{"formula": "TiTaCr", "sg": "Imma", "xc": "DFT-PBEsol", "volume per atom [Å3/atom]": 14.9}
{"formula": "double perovskite Ba2FeMoO6", "sg": "Fm-3m, No. 225", "case": "-2.4% biaxial strain in the (110) plane", "xc": "DFT-r2SCAN", "volume per atom [Å3/atom]": 12.7, "experimental value": "unstrained Ba2FeMoO6 (Fm-3m): volume 13.13 Å³/atom (diffraction)"}